DFT results

## LiB3O5 (Pna21)
G0W0 with the Bethe-Salpeter equation (from r²SCAN) results
computed optical gap by G0W0 and the Bethe-Salpeter equation: 10.53 eV
energy of the lowest direct exciton by G0W0 and the Bethe-Salpeter equation: 10.54 eV
computed binding energy of the exciton that the optical gap counts: 0.87 eV

## Ba2CdB6O12 (R-3, rhombohedral)
G0W0 with the Bethe-Salpeter equation (from r²SCAN) results
remark: estimated for the indirect exciton, with the direct one at 6.93 eV
computed optical gap by G0W0 and the Bethe-Salpeter equation: 6.39 eV
measured: band gap = 4.59 eV (powder, UV-vis-NIR diffuse reflectance)

## Ca7NbSi2N9 (P21/m)
G0W0 with the Bethe-Salpeter equation (from r²SCAN) results
computed optical gap by G0W0 and the Bethe-Salpeter equation: 3.36 eV
energy of the lowest direct exciton by G0W0 and the Bethe-Salpeter equation: 3.36 eV
computed binding energy of the exciton that the optical gap counts: 0.30 eV

## Cs2(N3)Br (I4/mmm, tetragonal)
G0W0 with the Bethe-Salpeter equation (from r²SCAN) results
computed optical gap by G0W0 and the Bethe-Salpeter equation: 4.85 eV
energy of the lowest direct exciton by G0W0 and the Bethe-Salpeter equation: 4.85 eV
computed binding energy of the exciton that the optical gap counts: 1.97 eV

## Cs3PO4 (P21/m)
G0W0 with the Bethe-Salpeter equation (from r²SCAN) results
computed optical gap by G0W0 and the Bethe-Salpeter equation: 5.73 eV
energy of the lowest direct exciton by G0W0 and the Bethe-Salpeter equation: 5.73 eV
computed binding energy of the exciton that the optical gap counts: 0.82 eV

## CsLuO2 (R-3m, rhombohedral)
G0W0 with the Bethe-Salpeter equation (from r²SCAN) results
remark: estimated for the indirect exciton, with the direct one at 4.48 eV
computed optical gap by G0W0 and the Bethe-Salpeter equation: 4.13 eV

## LaAcCl6 (P-6, hexagonal)
G0W0 with the Bethe-Salpeter equation (from r²SCAN) results
computed optical gap by G0W0 and the Bethe-Salpeter equation: 6.97 eV
energy of the lowest direct exciton by G0W0 and the Bethe-Salpeter equation: 6.97 eV
computed binding energy of the exciton that the optical gap counts: 0.86 eV

## Li3TaO4 (Pmn21, orthorhombic)
G0W0 with the Bethe-Salpeter equation (from r²SCAN) results
remark: estimated for the indirect exciton, with the direct one at 6.87 eV
computed optical gap by G0W0 and the Bethe-Salpeter equation: 6.64 eV
measured: Li3TaO4 (alloy, Fm-3m): band gap = 4.65 eV